Compound	Space group	Method	Result	lab value
Cd2SiS4	I-4	HSE	theoretical least direct gap 3.40 eV; theoretical band gap with spin-orbit coupling 3.07 eV; density 3.84 g/cm³; energy above competing phases 31 meV/atom	-
KTO (KTaO3)	Pm-3m	HSE	theoretical least direct gap 4.23 eV	smallest direct gap 4.15 eV (295 K, spectroscopic ellipsometry)